| Crystal | Space group | Theory | Result | measured |
|---|---|---|---|---|
| Bi4Ti3O12 | Cc | r²SCAN | electronic dielectric constant 6.25; phonon contribution to the static permittivity 89.2; RI 2.50; birefringence δ 0.094; reflectance in the transparent region below the gap 0.184; electronic part of the polarisability (α_el) 37.1 Å³ per formula unit | Bi4Ti3O12 (phase not stated): refractive index 2.59 (single crystal) |
| elpasolite Cs2NaYBr6 | Fm-3m | r2SCAN+rVV10 | volume per atom 35.2 A^3/atom | volume 36.12 Å³/atom (diffraction) |